Calculated properties

VCr2Ga (Ama2) was studied in DFT (r2SCAN) (remark: metallic, and in good metals electrons carry most of the heat), where its bulk over shear modulus equals 1.29, its longitudinal sound speed equals 5.63 km/s, its transverse sound speed equals 3.48 km/s, its mean sound speed equals 3.84 km/s, its Debye temperature equals 473 K and its minimum lattice thermal conductivity equals 1.2 W/(m K). tetragonal EuNi2P2 (I4/mmm) was studied in DFT (r2SCAN) (remark: metallic, and in good metals electrons carry most of the heat), where its bulk over shear modulus equals 1.47, its longitudinal sound speed equals 5.41 km/s, its transverse sound speed equals 3.23 km/s, its mean sound speed equals 3.58 km/s, its Debye temperature equals 436 K and its minimum lattice thermal conductivity equals 1.1 W/(m K). Measurements on it find a Debye temperature of 276 K (single crystal, calorimetric, T^3 term of the heat capacity below 10 K). tetragonal K2LaTa5O15 (P4/mbm) was studied in DFT (r2SCAN), where its bulk over shear modulus equals 1.71, its longitudinal sound speed equals 6.67 km/s, its transverse sound speed equals 3.83 km/s, its mean sound speed equals 4.25 km/s, its Debye temperature equals 531 K and its minimum lattice thermal conductivity equals 1.4 W/(m K). hexagonal Hf4GaC2Te (P-6m2) was studied in DFT (r2SCAN) (remark: metallic, and in good metals electrons carry most of the heat), where its bulk over shear modulus equals 1.40, its longitudinal sound speed equals 5.01 km/s, its transverse sound speed equals 3.03 km/s, its mean sound speed equals 3.35 km/s, its Debye temperature equals 389 K and its minimum lattice thermal conductivity equals 0.94 W/(m K). Within DFT (r2SCAN), tetragonal Pd7BiP2 (I4/mmm) (remark: metallic, and in good metals electrons carry most of the heat) is found to have a bulk over shear modulus of 5.31, a longitudinal sound speed of 4.27 km/s, a transverse sound speed of 1.66 km/s, a mean sound speed of 1.88 km/s, a Debye temperature of 221 K and a minimum lattice thermal conductivity of 0.66 W/(m K). Within DFT (r2SCAN), Zr12Zn3In (P4/mmm) (remark: metallic, and in good metals electrons carry most of the heat) is found to have a bulk over shear modulus of 1.95, a longitudinal sound speed of 4.86 km/s, a transverse sound speed of 2.68 km/s, a mean sound speed of 2.99 km/s, a Debye temperature of 322 K and a minimum lattice thermal conductivity of 0.75 W/(m K). Within DFT (r2SCAN), hexagonal Ta2Co3Ge (P6_3/mmc) (remark: metallic, and in good metals electrons carry most of the heat) is found to have a bulk over shear modulus of 2.03, a longitudinal sound speed of 5.29 km/s, a transverse sound speed of 2.88 km/s, a mean sound speed of 3.21 km/s, a Debye temperature of 408 K and a minimum lattice thermal conductivity of 1.1 W/(m K). orthorhombic PtSn2 (Pnnm) was studied in DFT (r2SCAN) (remark: metallic, and in good metals electrons carry most of the heat), where its bulk over shear modulus equals 3.36, its longitudinal sound speed equals 3.47 km/s, its transverse sound speed equals 1.60 km/s, its mean sound speed equals 1.80 km/s, its Debye temperature equals 187 K and its minimum lattice thermal conductivity equals 0.45 W/(m K). antiperovskite Ce3InC was studied in DFT (r2SCAN) (remark: metallic, and in good metals electrons carry most of the heat), where its bulk over shear modulus equals 1.24, its longitudinal sound speed equals 4.08 km/s, its transverse sound speed equals 2.54 km/s, its mean sound speed equals 2.80 km/s, its Debye temperature equals 283 K and its minimum lattice thermal conductivity equals 0.59 W/(m K). Within r2SCAN+rVV10, monoclinic PdPtTe4 (P2/m) (remark: metallic, and in good metals electrons carry most of the heat) is found to have a bulk over shear modulus of 1.83, a longitudinal sound speed of 3.36 km/s, a transverse sound speed of 1.89 km/s, a mean sound speed of 2.10 km/s, a Debye temperature of 215 K and a minimum lattice thermal conductivity of 0.47 W/(m K). Within DFT (r2SCAN), 2H-CuScO2 (P63/mmc) is found to have a bulk over shear modulus of 3.04, a longitudinal sound speed of 6.85 km/s, a transverse sound speed of 3.28 km/s, a mean sound speed of 3.68 km/s, a Debye temperature of 470 K and a minimum lattice thermal conductivity of 1.4 W/(m K). monoclinic InAlS2 (C2/m) was studied in r2SCAN+rVV10, where its bulk over shear modulus equals 1.57, its longitudinal sound speed equals 3.59 km/s, its transverse sound speed equals 2.11 km/s, its mean sound speed equals 2.33 km/s, its Debye temperature equals 240 K and its minimum lattice thermal conductivity equals 0.52 W/(m K). triclinic C16H14IN3O2 (P1) was studied in r2SCAN+rVV10, where its bulk over shear modulus equals 2.84, its longitudinal sound speed equals 3.25 km/s, its transverse sound speed equals 1.59 km/s, its mean sound speed equals 1.79 km/s, its Debye temperature equals 245 K and its minimum lattice thermal conductivity equals 0.76 W/(m K). triclinic C3H4ON2S (P-1) was studied in r2SCAN+rVV10, where its bulk over shear modulus equals 1.96, its longitudinal sound speed equals 3.92 km/s, its transverse sound speed equals 2.16 km/s, its mean sound speed equals 2.40 km/s, its Debye temperature equals 333 K and its minimum lattice thermal conductivity equals 0.99 W/(m K). Mg2Hg2OF6 (Fd-3m) was studied in DFT (r2SCAN), where its bulk over shear modulus equals 2.81, its longitudinal sound speed equals 4.80 km/s, its transverse sound speed equals 2.36 km/s, its mean sound speed equals 2.65 km/s, its Debye temperature equals 340 K and its minimum lattice thermal conductivity equals 0.99 W/(m K). Within DFT (r2SCAN), hexagonal LaY2Cu6 (P6/mmm) (remark: metallic, and in good metals electrons carry most of the heat) is found to have a bulk over shear modulus of 4.36, a longitudinal sound speed of 3.93 km/s, a transverse sound speed of 1.65 km/s, a mean sound speed of 1.86 km/s, a Debye temperature of 208 K and a minimum lattice thermal conductivity of 0.57 W/(m K). monoclinic Sr3Ga2Si4 (C2/m) was studied in DFT (r2SCAN) (remark: metallic, and in good metals electrons carry most of the heat), where its bulk over shear modulus equals 1.45, its longitudinal sound speed equals 5.05 km/s, its transverse sound speed equals 3.02 km/s, its mean sound speed equals 3.35 km/s, its Debye temperature equals 348 K and its minimum lattice thermal conductivity equals 0.75 W/(m K). tetragonal Sc2PtAl (P4/mmm) was studied in DFT (r2SCAN) (remark: metallic, and in good metals electrons carry most of the heat), where its bulk over shear modulus equals 2.13, its longitudinal sound speed equals 5.02 km/s, its transverse sound speed equals 2.70 km/s, its mean sound speed equals 3.01 km/s, its Debye temperature equals 339 K and its minimum lattice thermal conductivity equals 0.83 W/(m K). rhombohedral Sr2AgP (R-3m) was studied in r2SCAN+rVV10, where its bulk over shear modulus equals 1.70, its longitudinal sound speed equals 3.63 km/s, its transverse sound speed equals 2.08 km/s, its mean sound speed equals 2.31 km/s, its Debye temperature equals 216 K and its minimum lattice thermal conductivity equals 0.43 W/(m K). Within DFT (r2SCAN), monoclinic CaCu3Ga2Ru2O12 (C2/m) is found to have a bulk over shear modulus of 2.03, a longitudinal sound speed of 7.49 km/s, a transverse sound speed of 4.08 km/s, a mean sound speed of 4.55 km/s, a Debye temperature of 630 K and a minimum lattice thermal conductivity of 1.9 W/(m K). orthorhombic SrCaZnSbAs (Cmc2_1) was studied in r2SCAN+rVV10, where its bulk over shear modulus equals 1.44, its longitudinal sound speed equals 4.38 km/s, its transverse sound speed equals 2.63 km/s, its mean sound speed equals 2.91 km/s, its Debye temperature equals 290 K and its minimum lattice thermal conductivity equals 0.60 W/(m K). quadruple perovskite GdCu3Mn4O12 was studied in r2SCAN+U (remark: metallic, and in good metals electrons carry most of the heat), where its bulk over shear modulus equals 2.03, its longitudinal sound speed equals 7.42 km/s, its transverse sound speed equals 4.05 km/s, its mean sound speed equals 4.52 km/s, its Debye temperature equals 633 K and its minimum lattice thermal conductivity equals 1.9 W/(m K). Within r2SCAN+U, triclinic Mn7(PO4)6 (P-1) is found to have a bulk over shear modulus of 2.32, a longitudinal sound speed of 5.67 km/s, a transverse sound speed of 2.96 km/s, a mean sound speed of 3.32 km/s, a Debye temperature of 436 K and a minimum lattice thermal conductivity of 1.3 W/(m K). W7Mo5 (C2/m) was studied in DFT (r2SCAN) (remark: metallic, and in good metals electrons carry most of the heat), where its bulk over shear modulus equals 2.05, its longitudinal sound speed equals 5.66 km/s, its transverse sound speed equals 3.07 km/s, its mean sound speed equals 3.43 km/s, its Debye temperature equals 407 K and its minimum lattice thermal conductivity equals 1.0 W/(m K).